First-principles data

lanthanum yttrium aluminum oxide (LaYAl$_2$O$_6$) [R32], uniaxial [11$\bar{2}$0] strain of +2.4% by DFT-LDA (remark: doubtful: the cells may differ in a second way, such as a distortion that only some of them made, so their differences needn't come from the stated change) => hole mass (harmonic mean over directions) 1.042 m_e
SrCoSi2 [I4/mmm], at 4 GPa by GGA-PBE => volume 19.3 Å³/atom
barium zirconium oxide (BaZrO$_3$) [P6$_3$/mmc] by GGA-PBEsol => volume 15.2 Å³/atom [expt.: BaZrO3 (Pm-3m): volume 14.73 Å³/atom (diffraction)]
Se [P3121] by DFT-LDA => elastic constant C33 118.5 GPa, elastic constant C44 47.93 GPa, Poisson's ratio (Hill average) 0.234 [expt.: C33 83.6 GPa (at room temperature, on a single crystal), C44 14.8 GPa (trigonal, single crystal, 298 K), Poisson's ratio 0.27 (from measured elastic constants, ultrasonic)]
CoPtSSe [P$\bar{6}$m2] by GGA-PBE (remark: not the ground state) => volume 16.0 Å³/atom
rocksalt SrS [Fm$\bar{3}$m], pressurized to 4.5 GPa by GW (G0W0 from PBE) => calculated smallest direct gap 4.406 eV [expt.: SrS (NaCl type, Fm-3m) at ambient pressure: smallest direct gap 4.83 eV (single crystal, 2 K, direct gap at X point)]
rubidium manganese hafnium fluoride (Rb$_2$Mn$_3$HfF$_{12}$) [R$\bar{3}$m] by PBE+U => magnetic moment 0.28 μB/atom
CuCrO2 [C2/m], -0.5% biaxial strain in the (001) plane by GGA-PBEsol (remark: doubtful) => hole mass (harmonic mean over directions) 2.550 m_e